DFT results

Q: What does OFR2 give for the Nb-Ni-Cu compound NbNi5Cu2 (I4/mmm)?
A: The cell volume per atom is 11 Å³/atom.

Task: estimate the DFT-r2SCAN result for the Sr-Al compound Sr5Al6 (P-6m2).
Answer: cell volume per atom 29 Å³/atom

Task: estimate the r2SCAN+rVV10 result for MgFeGe (magnesium iron germanide) (P4/nmm).
Answer: cell volume per atom 16 Å³/atom

Task: estimate the DFT-r2SCAN result for BaMn2O4 (Pbcn).
Answer: cell volume per atom 14 Å³/atom

Task: estimate the DFT-r2SCAN result for the Ba-Au-Sn compound Ba3Au4Sn4 (Immm).
Answer: cell volume per atom 30 Å³/atom

Task: estimate the DFT-r2SCAN result for SrZn2Sb2 (P-3m1).
Answer: cell volume per atom 27 Å³/atom
As measured, it has a volume of 27.06 Å³/atom (diffraction).

Task: estimate the DFT-r2SCAN result for Sc8InSe4 (I4/m).
Answer: cell volume per atom 23 Å³/atom

Q: What does r2SCAN+rVV10 give for Pt2Mo-type MoNi2 (Immm)?
A: The cell volume per atom is 12 Å³/atom.

Task: estimate the DFT-HSE06 result for Cs2SiP2 (Ibam).
Answer: cell volume per atom 34 Å³/atom
When it is measured, the volume is 32.66 Å³/atom (diffraction).

Task: estimate the DFT-r2SCAN result for YbMgGe (ytterbium magnesium germanide) (Pnma).
Answer: cell volume per atom 22 Å³/atom

Task: estimate the DFT-HSE06 result for BeGaON (Pca21).
Answer: cell volume per atom 9 Å³/atom

Q: What does DFT-r2SCAN give for the Hf-Al compound Hf3Al2 (P4_2/mnm)?
A: The cell volume per atom is 20 Å³/atom.

Task: estimate the DFT-HSE06 result for LuBiS3 (lutetium bismuth sulfide) (Pnma).
Answer: cell volume per atom 23 Å³/atom

Task: estimate the DFT-PBEsol result for the Sc-Ag-Zn compound Sc4Ag3Zn (P4/mmm).
Answer: cell volume per atom 19 Å³/atom

Q: What does DFT-r2SCAN give for platinum diselenide (P-3m1)?
A: The cell volume per atom is 23 Å³/atom.
In experiments on it, the volume is 20.18 Å³/atom (diffraction).

Q: What does r2SCAN+rVV10 give for ordered CdTe0.75S0.25 (Pmn2_1)?
A: The cell volume per atom is 32 Å³/atom.